Simulation summary

2H-SnS₂, -1% (0001) biaxial strain
functional: LDA (VWN)
hole mass (harmonic mean over directions): 0.814 m_e

wurtzite ZnS (P6₃mc, no. 186)
functional: r2SCAN
hole mass (harmonic mean over directions): 0.475 m_e
experimental value: hole mass = 0.49 m_e (in the basal plane, top)

BaCu2Se2 (I4/mmm), -0.5% biaxial strain in the (001) plane
functional: PBEsol
remark: doubtful
hole mass (harmonic mean over directions): 0.236 m_e

3C-SiC (F4̄3m, no. 216), +2% strain along the [001] axis, no transverse cell relaxation
functional: PBEsol
remark: doubtful
hole mass (harmonic mean over directions): 0.485 m_e
experimental value: unstrained SiC (3C, F-43m): hole mass = 0.45 m_e

In₂AlN₃ (P3̄m1, no. 164), +2.4% strain along the [0001] axis, no transverse cell relaxation
functional: revPBE
hole mass (harmonic mean over directions): 0.688 m_e

Cs₂SnBr₅Cl (I4mm, no. 107)
functional: optB88-vdW
remark: doubtful
hole mass (harmonic mean over directions): 1.145 m_e

cubic BaF₂ (Fm3̄m, no. 225)
functional: PBEsol
hole mass (harmonic mean over directions): 3.431 m_e
shear modulus (Hill average): 25.93 GPa
Young's modulus (Hill average): 68.34 GPa
elastic constant C11: 96.64 GPa
elastic constant C12: 45.51 GPa
experimental value: shear modulus = 25.5 GPa (298 K, ultrasonic pulse superposition), Young's modulus = 65.8 GPa, C11 = 89.15 GPa (cubic, single crystal, 298 K), C12 = 40 GPa (300 K)

B1 LiCl
functional: WC
remark: doubtful
hole mass (harmonic mean over directions): 1.114 m_e